DFT results

Crystal & Space group & System & Functional & Remark & Result & observed \\
\hline
alpha-GeSe & Pnma & 2D sheet, 1 layer thick & HSE06@PBE & - & electron affinity 3.14 eV & GeSe (Pnma): electron affinity = 4.27 eV (ionisation energy less the band gap) \\
Ba2 Hf1 O12 Sc4 Zr1 & Pm & - & PBEsol & - & volume 12.5 Å³ per atom & - \\
Ge1 Mg1 Mn1 (0 0 1) & P4/nmm & d_slab = 19.3 Å & PBE+D2 & doubtful & spin polarisation near the Fermi level -24.26 % & - \\
C6 Pb1 Si5 & Pm & neutral Si antisite on the C site (site 3 of 6), supercell size: 24 atoms & r²SCAN & - & mean outward shift of the defect site's first shell of neighbours 0.212 Å; largest shift of a host atom 0.262 Å & - \\
Ge2 Mo1 W1 (101̄0) & P3̄m1 & d_slab = 10.9 Å & PBEsol & - & work function 4.46 eV & - \\
Ge1 Se1 Sn1 Te1 (112̄0) & R3m & d_slab = 4.2 Å & HSE06@PBE & - & ionization potential 4.91 eV & - \\
O4 Sc1 Ta1 & Pc & - & HSE06 & - & calculated widest gap near the Fermi level 4.512 eV; calculated gap between filled and empty levels 4.512 eV & - \\
NaCl-type LuBi (0 0 1) & - & d_slab = 12.5 Å & PBE & - & work function 4.05 eV & - \\
epsilon-FeSi (0 0 1) & P2₁3 & d_slab = 11.2 Å & LDA & doubtful: it includes the strain energy of another functional's geometry & surface energy 2.87 J/m² & - \\
HfTiO4 & I-4m2 & (100) surface, 7.8 Å film & PBE & - & mean distance to the nearest neighbour 1.911 Å; distance between the film's outermost nuclei 6.600 Å; shortest distance between two atoms 1.769 Å & - \\
In3GaP4 & P-43m & - & PET-MAD-S 1.6+D3(BJ) (machine-learned potential) & - & shear modulus (Hill average) 35.42 GPa; Young's modulus (Hill average) 90.98 GPa; energy of mixing from InP and GaP in the F-43m structure 17.47 meV/atom; Poisson's ratio (Hill average) 0.284; Vickers hardness (empirical estimate) 5.349 GPa; longitudinal speed of sound in a polycrystal 5.015 km/s & - \\
Al1 Ga3 In2 Sb6 & P31m & - & optB88-vdW & doubtful: it includes the strain energy of another functional's geometry & energy of mixing from InGaSb2 and AlGaSb2 in the P3m1 structure -2.893 meV/atom & - \\
Ag2 La1 & Fd3̄m & - & PBEsol & - & lattice constant a 8.089 Å; density 8.901 g/cm³; mean distance to the nearest neighbour 3.024 Å; mean distance from Ag to its 6 nearest neighbours 2.860 Å & - \\
SnSi2Ge3 & Cmc21 & - & PET-OMat-S (machine-learned potential) & - & shear modulus (Hill average) 43.33 GPa; Young's modulus (Hill average) 105.3 GPa; highest zone-centre vibration of the computed cell 389.7 cm⁻¹; energy of mixing from SiGe and SnGe in the P63mc structure 11.85 meV/atom & - \\
sederholmite (NiSe) & - & (101̄0) facet, d_slab = 15.8 Å & r²SCAN+rVV10 & doubtful: it includes the strain energy of another functional's geometry & surface energy 0.78 J/m² & - \\
B2 NiAl & Pm-3m & Ga substituting for Al, 1 in 16 & optB88-vdW & - & density of states within about 0.4 eV of the Fermi level 0.437 states/eV per atom & - \\
oP10-FeB₄ & - & - & PBEsol & doubtful & density of states within about 0.4 eV of the Fermi level 0.314 states/eV per atom & - \\
Ge1 Pt2 Si1 Ti2 & P4̄m2 & Au on the Pt site, 1 in every 16 substituted & r²SCAN & doubtful: the moment doesn't fit the electron count, so bands are partly filled on this k-mesh & net spin moment of the cell 0.770 μB; largest spin moment on one atom 0.097 μB & - \\
MgTe & F-43m & (110) surface, 6.9 Å film & r²SCAN & - & ionization potential 5.93 eV & - \\
Ag1 Al1 Ni1 (1 1 0) & I4mm & d_slab = 10.6 Å & PBE & - & mean distance to the nearest neighbour 2.497 Å; distance between the film's outermost nuclei 8.654 Å; shortest distance between two atoms 2.325 Å & - \\
claudetite (As₂O₃) & - & - & LDA & - & calculated smallest direct gap 3.757 eV & band gap = 4.0 eV (monoclinic) \\
HfPtS4 & P2/m & sheet, 3 layers & PBE+D3(BJ) & doubtful: the cells may differ in a second way, such as a distortion that only some of them made, so their differences needn't come from the stated change & calculated band gap 0.83 eV & - \\
FePd & R-3m & Mn substituting for Fe, 1 in 16 & PBEsol & - & density of states within about 0.4 eV of the Fermi level 0.950 states/eV per atom; spin polarisation near the Fermi level -58.87 %; net spin moment of the cell 51.02 μB; largest spin moment on one atom 3.519 μB & - \\
Sb2Te2Se & - & sheet & PBEsol & - & ionization potential 5.00 eV & - \\